Calculated properties

Compound & Symmetry & System & Theory & Remark & IP [eV] & experiment \\
\hline
ScInN2 & P4/mmm & (110) surface, 4.6 Å film & DFT (LDA) & - & 4.0 & - \\
YSeH & No. 187 & (11-20) facet, film thickness 5.7 Å & HSE06@PBE & - & 4.8 & - \\
Ga2TeSe & P63mc & sheet, 1 layer & PBE+D3(BJ) & doubtful & 5.1 & - \\
orthorhombic CsPbBr3 & Pnma & (010) surface, 4.5 Å film & DFT-PBEsol & - & 6.3 & CsPbBr3 (orthorhombic perovskite, Pnma): ionisation energy = 6.53 eV (film, UPS with fitted band onset) \\
Zn2SeTe & P3m1 & (11-20) surface, 4.1 Å film & DFT-PBE & - & 5.7 & - \\
Pb5SnO6 & Pm & sheet, 1 layer & rVV10 & doubtful & 4.4 & - \\
GeSi2N4 & No. 11 & (010) facet, film thickness 5.9 Å & PBE+D3 & - & 6.0 & - \\
SnTe (tin(II) telluride) & No. 166 & 2D slab, number of layers: 1 & rev-vdW-DF2 & - & 4.8 & - \\
Sr2HfTiO6 & I4/m & (100) surface, 8.5 Å film & DFT-PBE & - & 6.0 & - \\
MoSeTe & No. 164 & 2D slab, number of layers: 1 & rSCAN & doubtful & 4.9 & - \\
P-gold monobromide & - & 2D slab, number of layers: 1 & r2SCAN+D3(BJ) & - & 5.5 & - \\
scacchite (manganese chloride) & No. 166 & 2D slab, number of layers: 2 & DFT (LDA) & not the ground state & 6.4 & - \\
beta-silicon nitride & No. 176 & (0001) facet, film thickness 5.9 Å & DFT-HSE06 & - & 7.0 & - \\
1T-hafnium disulphide & - & 2D slab, number of layers: 3 & r2SCAN+rVV10 & - & 6.7 & - \\
Ca2NCl (calcium nitride chloride) & No. 166 & (11-20) facet, film thickness 7.2 Å & r2SCAN+D3(BJ)-ATM & - & 2.9 & - \\
ZrSeS2 & No. 6 & 2D slab, number of layers: 2 & r2SCAN+rVV10 & doubtful & 6.0 & - \\
CdHgSTe & R3m & (11-20) surface, 8.7 Å film & DFT-HSE06 & - & 5.9 & - \\
CdI2-type hafnium diselenide & - & 2D slab, number of layers: 3 & DFT (LDA) & - & 5.7 & - \\
Sb2STe2 & C2/m & (010) surface, 4.1 Å film & DFT-PBE & doubtful: the cells may differ in a second way, such as a distortion that only some of them made, so their differences needn't come from the stated change & 5.2 & - \\
brucite MgH2O2 & - & 2D slab, number of layers: 5 & optB86b-vdW & - & 4.6 & - \\
GeSiO4 & I41md & (110) surface, 8.6 Å film & DFT-PBE & - & 8.4 & - \\
SnGeSe2 & No. 11 & 2D slab, number of layers: 1 & HSE06@PBE & - & 5.0 & - \\
AlInO3 & No. 161 & (11-20) facet, film thickness 5.2 Å & HSE06@PBE & - & 7.7 & - \\
HgZnSe2 & No. 156 & (11-20) facet, film thickness 4.1 Å & revPBE & - & 5.6 & - \\